Computed values

[PBEsol] BaTaSbO₆ [F-43m], keeping the SrTaSbO₆ lattice (remark: doubtful): hole effective mass (harmonic mean over directions) = 1.408 m0
[PET-OMat-S (machine-learned potential)] ScInN₂ [R-3m] (remark: without LO-TO splitting): ω_max(Γ) = 545 1/cm
[PBEsol+D3(BJ)] Sn₂S₃Se [P3m1]: hole effective mass (harmonic mean over directions) = 0.591 m0
[LDA] Bi₂Sr₂CaCu₂O₈ [I4/mmm] (remark: doubtful): density of states within about 0.4 eV of the Fermi energy = 0.169 states/eV per atom
[PBEsol+D3(BJ)] ZnSnO₃ [R32]: calculated minimum vertical band gap = 0.974 eV; vs observed: ZnSnO3 (R-3): optical gap 3.7 eV (at an unstated temperature, by optical absorption)
[r²SCAN] HfC [Fm-3m], keeping the NbC lattice: density of states within about 0.2 eV of the Fermi energy = 0.120 states/eV per atom
[PET-OMat-S+D3(BJ) (machine-learned potential)] Al₆Se₅S [Cm]: formation energy per atom = -0.69 eV atom⁻¹
[PBE] NbWO₄ [Cmmm] (remark: doubtful: the average over energy may be far from the value at the Fermi level itself, and can even change the other way): density of states within about 0.2 eV of the Fermi energy = 0.498 states/eV per atom
[PET-OMat-S (machine-learned potential)] SbTe₄ [P4/mcc], -0.75% biaxial strain parallel to (001): elastic strain energy = 1.122 meV/atom, average in-plane stress (tensile positive) = -0.732 GPa
[PBE0@PBE] SnSi₇C₈ [Cm], under uniaxial strain of -4.5% in the [001] direction: calculated band gap = 2.87 eV
[PBEsol] HfZr2NbO8 [P-4m2], +3% uniaxial strain along [100] (remark: doubtful): density of states within about 0.4 eV of the Fermi energy = 0.253 states/eV per atom
[r²SCAN] LaTiAl₂O₆ [P-3m1]: density of states within about 0.2 eV of the Fermi energy = 0.351 states/eV per atom, spin polarization near the Fermi level = 100 %, maximum local spin moment = 0.936 μB
[PBEsol] SiO₂ [Ima2], biaxially strained by +2.25% in the (100) plane, cell otherwise fixed: effective mass of electrons = 0.61 m0; vs observed: SiO2 (amorphous): electron mass 0.5 m_e (film, tunnelling effective mass, thermally grown thin oxide, Fowler-Nordheim tunnelling)
[PBE] Cd₂SeS [P-4m2], +1.5% biaxial strain parallel to (001): calculated band gap = 0.67 eV
[PBE] NiPd [P4mm]: net magnetization = 0.51 μB per atom
[HSE06@PBE] WSSe [P3m1]: calculated band gap = 1.25 eV; vs observed: WSSe (P3m1): optical gap 1.9 eV (film, 1 layer, 0 K, photoluminescence)
[PBEsol] rutile TiO2 [P42/mnm] (remark: without LO-TO splitting): ω_max(Γ) = 795 1/cm; vs observed: highest zone-centre phonon 826 cm⁻¹ (rutile, B2g, highest Raman-active mode)
[r²SCAN] SnSi₁₁ [Cm]: a-axis length = 10.82 Å, lattice constant b = 3.895 Å, unit-cell parameter c = 13.07 Å, crystal density = 2.578 g/cm³, mean nearest-neighbor separation = 2.357 Å, conventional-cell β = 90.13 °
[PBE] Sc₂YAl₃O₉ [Cmmm]: maximum first-shell bond length around aluminum = 1.869 Å
[PBE] Sr₂HfTaO₆ [P4/mmm]: formation energy per atom = -3.10 eV atom⁻¹
[PET-OMAD-S (machine-learned potential)] NbWMo₂S₅Se₃, free-standing 2D crystal, biaxial strain ε∥ = +2%: elastic strain energy = 10.56 meV/atom, mean in-plane stress (σxx + σyy)/2 (negative in compression) = 2.714 N/m
[TPSS] Cd₃SeTe₂ [C222] (remark: doubtful: it includes the strain energy of another functional's geometry): formation energy per atom = -0.38 eV atom⁻¹
[r2SCAN+rVV10] WMo3S3Te5 [Cm], +2.4% shear strain between [010] and [001]: hole effective mass (harmonic mean over directions) = 1.901 m0, elastic strain energy = 2.547 meV/atom, τ = 1.486 GPa
[LDA] Hg₂SeS [P-4m2]: a-axis length = 4.213 Å, unit-cell parameter c = 5.964 Å, crystal density = 8.034 g/cm³, mean nearest-neighbor separation = 2.560 Å, shortest Hg nearest-neighbour distance = 2.538 Å, maximum first-shell bond length around mercury = 2.625 Å
[MS2] CSi3O8 [C2]: hole effective mass (harmonic mean over directions) = 2.215 m0
[r²SCAN] BaGa₂H₂ [P-3m1], under uniaxial strain of -1.5% in the [0001] direction (remark: without LO-TO splitting): ω_max(Γ) = 1484 1/cm
[PBEsol] Ge₃Si [P3m1], -1.2% biaxial strain parallel to (0001) (remark: without LO-TO splitting): ω_max(Γ) = 406 1/cm
[PBE] RhAl₄ [I4/m] (remark: doubtful: it includes the strain energy of another functional's geometry): formation energy per atom = -0.41 eV atom⁻¹
[PBE] SnGe₂SiO₈ [Pmmm], -1.5% biaxial strain parallel to (001): elastic strain energy = 9.851 meV/atom, average in-plane stress (tensile positive) = -10.31 GPa
[PBE] HfZr₃O₈ [Pmm2], +3% biaxial strain parallel to (010) (remark: without LO-TO splitting): ω_max(Γ) = 686 1/cm
[WC] ScTaV₂Re₂ [Imm2]: calculated band gap = 0.00 eV
[rev-vdW-DF2] Ge₂Ga₂Te₅ [P-3m1], -2.4% biaxial strain parallel to (0001): calculated band gap = 0.00 eV